DFT results

According to GW (G0W0@r2SCAN), tin(II) fluoride (SnF2) in C2/m, No. 12 has a calculated E_gap of 3.64 eV.
According to GGA-PBEsol, palladium monoselenide (PdSe) in P42/mmc, No. 131 (pressurized to 3 GPa) has a unit cell dimension a of 3.581 Å, a c-axis length of 6.443 Å, a density ρ of 7.454 g cm⁻³, an avg. NN distance r_NN of 2.408 Å, a shortest bond length from Pd to its first coordination sphere of 2.408 Å and a longest Pd bond length in the first coordination shell of 2.408 Å. In experiments on PdSe (P42/m) at ambient pressure, the density is 7.8 g/cm³.
According to MACE-MPA-0 (machine-learned potential), CaSn2As in P4/mmm, No. 123 (remark: without LO-TO splitting) has a highest Γ-point phonon frequency of 148 cm^-1.
According to LDA, ZrSe2I2 in C2/m, No. 12 has a cell volume per atom of 31.0 Å³/atom.
At the GGA-PBEsol level, Ga4NSb2As in I-42m, No. 121 shows a highest zone-center phonon frequency of the computed cell of 497.1 cm^-1.
According to vdW-DF, AgSn2 in Fm-3m, No. 225 (under biaxial strain of +1.6% in the (111) plane) (remark: without LO-TO splitting) has a highest Γ-point phonon frequency of 109 cm^-1.
According to HSE, ScIn3GaN5 in R3m, No. 160 (under biaxial strain of -2.25% in the (0001) plane) (remark: without LO-TO splitting) has a highest Γ-point phonon frequency of 722 cm^-1.
According to PBEsol+DMFT, O3-type sodium ferrite (remark: not the ground state) has a largest local d moment surviving at long times in the paramagnet of 4.730 Bohr magnetons and a maximum instantaneous local moment of a d shell of 4.755 Bohr magnetons.
At the LDA level, scandium monosulphide (ScS) in P63/mmc, No. 194 shows a cell volume per atom of 16.8 Å³/atom. Experimentally, ScS (Fm-3m) has a volume of 17.23 Å³/atom (diffraction).
At the PET-OMat-S+D3(BJ) (machine-learned potential) level, In3Ga2Al2P7 in R3m shows a bulk modulus B of 75 GPa.
According to GGA-PBEsol, SrNi3 in R-3m, No. 166 has a cell volume per atom of 17.6 Å³/atom.
At the r2SCAN+D3(BJ) level, Hf3TeS2H3Br3 in Cm shows a cell volume per atom of 19.1 Å³/atom.